Computed values

When ordered GaP₀.₅As₀.₅ (P3m1) is calculated with SevenNet-0 (machine-learned potential), the bulk modulus is 66 GPa.
We ran MACE-MPA-0 (machine-learned potential) on V₃Cu₃Sn₂ (P-6m2) and found that its bulk modulus is 111 GPa.
When ordered InSb₀.₅As₀.₅ (P-4m2) is calculated with DFT-PBEsol, the bulk modulus is 48 GPa.
We ran PET-OMat-S (machine-learned potential) on ordered Nb₃Al₀.₅In₀.₅ (Pm-3) and found that its bulk modulus is 142 GPa.
We ran rVV10 on SbTe (P-3m1) and found that its bulk modulus is 37 GPa.
We ran SevenNet-l3i5 (machine-learned potential) on LaPrCF (R3m) and found that its bulk modulus is 74 GPa.
When ZrSn₃S₈ (R-3m) is calculated with PET-OMat-S (machine-learned potential), the bulk modulus is 36 GPa.
In experiments on WO3 (P21/c), the bulk modulus is 27 GPa. We ran DFT-PBE on WO₃ (Pm-3m) and found that its bulk modulus is 233 GPa.
When LaYAl2O6 (P-3m1) is calculated with MACE-MPA-0 (machine-learned potential), the bulk modulus is 148 GPa.
Experiment gives BeS (F-43m) a bulk modulus of 105 GPa. We ran DFT (LDA) on wurtzite BeS (P6₃mc) and found that its bulk modulus is 105 GPa.
We ran PET-OMat-S (machine-learned potential) on ordered In₀.₅Ga₀.₅TlSe₂ (P2/m) and found that its bulk modulus is 41 GPa.
We ran DFT-PBE on CuCo (P-6m2) and found that its bulk modulus is 167 GPa.
When ScAlGaN₃ (C2/c) is calculated with DFT-PBE, the bulk modulus is 209 GPa.
When half-Heusler ScNiSb (F-43m) is calculated with DFT-PBEsol, the bulk modulus is 116 GPa.
In experiments on MnSnO3 (perovskite, Pnma), the bulk modulus is 196 GPa (powder, isothermal, high-pressure phase, extrapolated to zero pressure, K' assumed 4, diamond anvil cell XRD). When MnSnO₃ (R3c) is calculated with rigid-ion Morse (force field), the bulk modulus is 166 GPa.
We ran GFN1-xTB (tight binding) on SnSi₅C₆ (P3m1) and found that its bulk modulus is 201 GPa.
When Fe₃Pt₂Ni₅ (C2/m) is calculated with EAM (force field), the bulk modulus is 178 GPa.
We ran revPBE on Li₃In (Fm-3m) and found that its bulk modulus is 24 GPa.
When B20 RuGe is calculated with DFT-r2SCAN, the bulk modulus is 186 GPa.
When RuSe₂ (P-3m1) is calculated with PBE+D3(BJ), the bulk modulus is 69 GPa.
We ran BLYP on B1 ScAs and found that its bulk modulus is 78 GPa.
Experimentally, GaAs (zincblende, F-43m) has a bulk modulus of 74.8 GPa. We ran DFT-PBE on NaCl-type GaAs and found that its bulk modulus is 69 GPa.
When MnWPAs (P3m1) is calculated with MACE-MPA-0 (machine-learned potential) (remark: not the ground state), the bulk modulus is 171 GPa.
When ordered TiPtGe₀.₅Si₀.₅ (P-4m2) is calculated with PET-OMat-S (machine-learned potential), the bulk modulus is 157 GPa.